Simulation summary

monoclinic In1 N4 Sc3 (C2/m, no. 12), C2/m order with 42% unlike pairs
functional: PBEsol0
calculated E_gap: 2.73 eV

LaNbO4 (P-4m2)
functional: SCAN
calculated E_gap: 1.87 eV
experimental value: LaNbO4 (C2/c): optical gap 4.35 eV (from a fit that allows for excitons, at an unstated temperature, by diffuse reflectance, on a powder)

CdZnS2 (R3m), -3% biaxial strain in the (0001) plane
functional: optB88-vdW
calculated E_gap: 1.24 eV

B2 NiAl
functional: MS2
calculated E_gap: 0.00 eV
experimental value: band gap 0 eV (CsCl structure, metallic, no gap)

α-Al₂S₃ (P6₁, no. 169), -1% biaxial strain in the (0001) plane
functional: HSE06@PBE
calculated E_gap: 4.09 eV
experimental value: unstrained Al2S3 (α, P61): band gap 4.1 eV (300 K)

KScTi2O6 (I-42m)
functional: PBE
calculated E_gap: 2.04 eV

thortveitite-type In₂Si₂O₇, +2% biaxial strain in the (001) plane
functional: HSE06@PBE
calculated E_gap: 4.51 eV

orthorhombic Br6 Cd1 Cs2 Pb1 (Pmm2, no. 25), +2.4% uniaxial strain along [010]
functional: HSE06
calculated E_gap: 1.22 eV

Janus SnSSe, +1.5% biaxial strain in the (0001) plane, other dimensions held
functional: MS2
calculated E_gap: 1.04 eV
experimental value: SnSSe (alloy, P-3m1): band gap 1.59 eV (nanostructure, diffuse reflectance)

trigonal Mo4 S4 Se1 Te3 (P3m1, no. 156), -0.5% biaxial strain in the (0001) plane
functional: LDA
calculated E_gap: 0.00 eV

NiHgSn4 (P4/mmm), at 6 GPa
functional: LDA
calculated E_gap: 0.00 eV

monoclinic Ge2 Hf1 O8 Ti1 (C2/m, no. 12)
functional: GW (G₀W₀@PBE)
calculated E_gap: 3.13 eV

tetragonal Hf3 S8 Ti1 (I4̄2m, no. 121), at 9 GPa
functional: optB88-vdW
calculated E_gap: 0.58 eV

rhombohedral B1 Ga1 P2 (R3m, no. 160), -3% biaxial strain in the (0001) plane
functional: PBEsol
calculated E_gap: 0.00 eV

trigonal N3 Ru2 Ta1 (P3̄m1, no. 164), at 9 GPa
functional: PBE
calculated E_gap: 0.00 eV

trigonal Hf1 Pt1 Se6 Sn1 (P3m1, no. 156), -1% uniaxial strain along [1-100]
functional: HSEsol
remark: doubtful: the step to a band edge, which was taken from another method's bands, may not hold here
calculated E_gap: 0.22 eV

hexagonal Au2 Sc1 (P6/mmm, no. 191), at 3 GPa
functional: AM05
calculated E_gap: 0.00 eV

orthorhombic Ge1 O1 (Pmn2₁, no. 31)
functional: HSE06@PBE
calculated E_gap: 1.81 eV

tetragonal I1 Mg1 S2 Sc1 (I4̄m2, no. 119), on the lattice of MgScSe2I
functional: HSE06
calculated E_gap: 2.89 eV

rhombohedral Ba3 O6 W1 (R3̄, no. 148), +1.6% biaxial strain in the (0001) plane
functional: PBEsol
calculated E_gap: 3.00 eV

monoclinic Ge5 Si3 Sn2 (C2, no. 5), -3% uniaxial strain along [100]
functional: HSE06
calculated E_gap: 0.60 eV

orthorhombic Ca1 Cd1 F4 (Cmmm, no. 65), on the lattice of CaZnF4
functional: PBEsol
calculated E_gap: 4.68 eV

3C-SiC (F-43m), +1.5% uniaxial strain along [110]
functional: HSE06
calculated E_gap: 2.20 eV
experimental value: unstrained SiC (3C, F-43m): band gap 2.23 eV

rhombohedral Ir1 Li1 O6 Sr3 (R3̄c, no. 167), +1% biaxial strain in the (0001) plane
functional: TPSS
calculated E_gap: 0.00 eV